First-principles data

| formula | symmetry | measured | theory | remark | top zone-centre optical mode [1/cm] |
|---|---|---|---|---|---|
| rock-salt PbTe | - | highest zone-centre phonon 25.81 cm⁻¹ (rocksalt, single crystal, 100 K, inelastic neutron scattering) | DFT-LDA | without LO-TO splitting | 55 |
| tetragonal SrSc₂ZrO₆ | P4/mmm, No. 123 | - | SevenNet-0+D3(BJ) (machine-learned potential) | without LO-TO splitting | 816 |
| rhombohedral SiC | R3̄m, No. 166 | SiC (3-layer polytype, F-43m): highest zone-centre phonon 795 cm⁻¹ (Raman) | DFT (PBE) | without LO-TO splitting | 876 |
| Al2NP | P-4m2 | - | DFT (PBEsol) | without LO-TO splitting | 533 |